Formula & Space group & System & observed & Theory & Calculated VBM–CBM gap [eV] \\
\hline
SeS & P4/mmm & (001) surface plane, 13.7 Å film & - & r²SCAN & 0.00 \\
layered α-AlLiO2 & - & (11-20) surface plane, 5.7 Å film & - & HSE06@PBE & 5.18 \\
AuIn2 & Fm-3m & (111) surface, 3.8 Å film & bulk AuIn2 (Fm-3m): band gap = 0 eV (a metal, no gap) & r²SCAN & 0.00 \\
NbTaAsP & Imm2 & (100) surface plane, 5.0 Å film & - & optB88-vdW & 0.00 \\